Simulation summary

formula, space group, system, experiment, method, result
V5Pd, C2/m, "Cr dopant on a vanadium site (site 2 of 3), 1 of 20 replaced", -, HISS, "near-Fermi-level density of states (DOS, window half-width ≈ 0.4 eV) 0.650 states/eV per atom"
Ta2V3Mo, R-3m, -, -, AM05, "near-Fermi-level density of states (DOS, window half-width ≈ 0.4 eV) 0.761 states/eV per atom"
Pd5Sn(110) surface, C2/m, film thickness 10.8 Å, -, WC, calculated Eg 0.0 eV
Ti8In2C3N3, P-3m1, -, -, HSE06 hybrid DFT, bulk modulus B0 197 GPa
MgIrGe, P4/nmm, -, -, MACE-MPA-0 (machine-learned potential), elastic constant C44 33.65 GPa; VRH Poisson's ratio 0.307; aggregate compressional wave velocity VP 4.402 km s⁻¹; transverse sound velocity vt of the polycrystalline aggregate 2.322 km s⁻¹; Debye temperature from elastic wave velocities 299.3 K
Mg5Sn2(110) surface, Ibam, film thickness 13.1 Å, -, HSE06 hybrid DFT, calculated Eg 0.0 eV
La2PtSe, P63/mmc, "neutral Pt-on-Se antisite, 32-atom simulation cell, with respect to the elemental phases", -, MACE-MPA-0 (machine-learned potential), defect formation enthalpy ΔHf 1.9 eV
Nb2Sn3S10, C2/m, "2D sheet, 1 monolayer", -, rVV10, cleaving energy 0.4 J m-2
MgTa2O6 (magnesium tantalate), C2/m, -, MgTa2O6 (P42/mnm): volume 11.38 Å³/atom (diffraction), r2SCAN meta-GGA, volume 12 Å³/atom
HfPdSi, Pnma, "As dopant on a Si site, 1 of 8 replaced", -, r2SCAN meta-GGA, calculated HOMO-LUMO gap 0.000 eV
InGaTe(11-20) surface, P3m1, film thickness 10.4 Å, -, r2SCAN meta-GGA, work function Φ 4.0 eV
Nb2MoS6, -, sheet, -, r2SCAN meta-GGA, average distance from each atom to its closest neighbor 2.433 angstrom; thickness between the outermost atoms 3.084 angstrom; cell parameter a 5.721 angstrom; average nearest-neighbor distance around Nb (CN = 6) 2.467 angstrom
BaSiF6, Fm-3m, -, "BaSiF6 (R-3m): formation enthalpy -2952 kJ/mol, or -3.825 eV/atom (standard-value table reproduced from Lange's Handbook)", r2SCAN meta-GGA, E_form -3.8 eV atom⁻¹
RbYTlInI6, R3, -, -, DFT (PBEsol), transverse sound velocity vt of the polycrystalline aggregate 0.715 km s⁻¹; Debye temperature from elastic wave velocities 67.45 K
V2W3C2N3, P3m1, "Sb substituting for W (site 3 of 3), 1 in 12", -, r2SCAN meta-GGA, substitution energy E_sub 6.2 eV
TaSi2, P3112, "Ru substituting for Si, 1 in 18", -, PET-OMat-S (machine-learned potential), substitution energy E_sub 1.2 eV